Simulation summary

NaLaHf2O6 in P4/mmm | PBEsol | volume per atom 14 Å^3/atom
AuAl8 in No. 139 | SG4 | volume per atom 16 Å^3/atom
Ti2Co3Al2 in No. 160 | SevenNet-l3i5 (machine-learned potential) | volume per atom 13 Å^3/atom
magnesium titanate in No. 155, ordered, space group R32, 75% unlike pairs | r²SCAN | volume per atom 10 Å^3/atom [measured: MgTiO3 (R-3): volume = 10.25 Å³/atom (diffraction)]
W2NiPt in No. 25, under 2 GPa | HSE03+SOC | volume per atom 14 Å^3/atom
BaZnPb6 in No. 123 | PET-MAD-S 1.6 (machine-learned potential) | volume per atom 34 Å^3/atom
PtAuAg10 in No. 8, +0.8% uniaxial strain parallel to [010] | EAM (force field) | volume per atom 17 Å^3/atom
KAlSnPbO6 in R3 | MACE-MPA-0 (machine-learned potential) | volume per atom 13 Å^3/atom
NdMnOTe2 in No. 12 | PET-OMat-S (machine-learned potential) | volume per atom 23 Å^3/atom
ordered In0.75Ga0.25Te in No. 47, -1.6% uniaxial strain parallel to [010] | PBEsol | volume per atom 28 Å^3/atom
PtNi5Al6 in No. 65 | MACE-MPA-0 (machine-learned potential) | volume per atom 12 Å^3/atom
Sr2ScCuO6 in No. 225 | PBEsol | volume per atom 12 Å^3/atom
Pd7Ni3 in C2/m | PBEsol | volume per atom 13 Å^3/atom
ordered Hg0.75Zn0.25Te in No. 25 | Stillinger-Weber (force field) | volume per atom 32 Å^3/atom
Au3Ag6Sn2Bi in No. 156 | PET-OMat-S (machine-learned potential) | volume per atom 20 Å^3/atom
TaNbWMo in F-43m, +1.5% uniaxial strain along [001] | SevenNet-l3i5 (machine-learned potential) | volume per atom 17 Å^3/atom
Fe3CoS6 in No. 148 | PET-OMat-S (machine-learned potential) | volume per atom 15 Å^3/atom
Hf2Pt2GaBi in No. 43 | r²SCAN | volume per atom 21 Å^3/atom
Sr2CrTaO6 in No. 225, antiferromagnetic order between adjacent (001) planes | r²SCAN | volume per atom 12 Å^3/atom
C2H9N11O8 in No. 15, under 1.5 GPa | r2SCAN+D3(BJ) | volume per atom 8 Å^3/atom [measured: C2H9N11O8 (C2/c) at ambient pressure: volume = 9.15 Å³/atom (85 K, diffraction)]
PtCuGaIn in F-43m | LDA | volume per atom 15 Å^3/atom
ZrSn3S8 in No. 156 | rev-vdW-DF2 | volume per atom 23 Å^3/atom
PbMn4Se2Te3 in No. 119 | r²SCAN | volume per atom 32 Å^3/atom
Au3Cd in No. 139, -1% uniaxial strain parallel to [110] | PET-OMat-S (machine-learned potential) | volume per atom 19 Å^3/atom [measured: unstrained Au3Cd (P4/mmm): volume = 17.46 Å³/atom (diffraction)]
TiRh4Zn2Ge in P4/mmm, P4/mmm order with 33% unlike pairs | SevenNet-l3i5 (machine-learned potential) | volume per atom 14 Å^3/atom
MgCo3V4O12 in Im-3 | PBEsol (remark: doubtful) | volume per atom 9 Å^3/atom
LuNiIn2 in Cmcm, +1.2% biaxial strain in the (001) plane | PBEsol | volume per atom 20 Å^3/atom
lithium bismuthide in No. 194 | PET-MAD-S 1.6 (machine-learned potential) | volume per atom 21 Å^3/atom
Sr4CuAuBi2 in No. 123 | PBEsol | volume per atom 30 Å^3/atom
GaAl2Bi3 in P3m1 | rSCAN | volume per atom 32 Å^3/atom
AsS2 in No. 12 | rev-vdW-DF2 | volume per atom 21 Å^3/atom
W2CrMn in No. 225 | PBEsol | volume per atom 13 Å^3/atom